Crystal  Symmetry  Case  Functional  Atomic volume [Å^3/atom]  expt.
hexagonal ZrN  No. 194  biaxially strained by -1.5% in the (0001) plane  DFT-r2SCAN  11.8  unstrained ZrN (Fm-3m): volume 11.99 Å³/atom (diffraction)
Pt2Mo-type VNi2  No. 71  -  DFT (LDA)  10.6  volume 11.57 Å³/atom (diffraction)
cubic MoTi  No. 221  -  DFT-PBE  15.9  -
orthorhombic InGa2As3  No. 44  +3% uniaxial strain parallel to [001]  SevenNet-0 (machine-learned potential)  25.9  -
monoclinic CSn2N4  No. 6  -  PET-OMat-S (machine-learned potential)  13.1  -
cubic Zn4SeS3  No. 215  at 10 GPa  Stillinger-Weber (force field)  18.9  -
rhombohedral Zn3InAlO6  No. 160  at 6 GPa  PET-MAD-S 1.6 (machine-learned potential)  11.5  -
tetragonal Si3GeSn2  No. 119  -  DFT-PBEsol  25.0  -
Na4AsBr  I4/mmm  -1% biaxial strain in the (001) plane  SCAN  27.6  -
trigonal Cd2HgS2Se  No. 156  at 0.5 GPa  AM05  26.0  -
tetragonal Sr2AsH  No. 123  biaxially strained by -1% in the (001) plane  DFT-PBE  26.2  -
BaSrNiAsO6  I-4m2  -  PET-OMat-S (machine-learned potential)  12.6  -